Computed values

| compound | space group | case | functional | result | expt. |
|---|---|---|---|---|---|
| Mg2Cd4Se5Te | P1 | P substituting for Se (site 5 of 5), 1 in 20 | hybrid DFT (HSE06) | substitution energy 2.89 eV | - |
| Ti3Sb | I4/mmm | Si substituting for Sb, 1 in 9 | DFT (r2SCAN) | density of states within about 0.4 eV of the Fermi level 0.985 states/eV per atom; spin polarisation near the Fermi level 9.16 %; largest spin moment on one atom 0.936 μB | - |
| O7P2V | P1 | neutral v(O) (site 1 of 4), 40-atom cell, from the pure elements | hybrid DFT (HSE06) | defect formation energy 2.18 eV | - |
| hexagonal dilithium peroxide | P63/mmc | Au(Li) (site 2 of 2), 6.25% Au | mTASK | calculated widest gap near the Fermi level 3.786 eV; calculated gap between filled and empty levels 3.786 eV | undoped LiO (P63/mmc): optical gap 3.0 eV (powder, 295 K, UV/Vis diffuse reflectance) |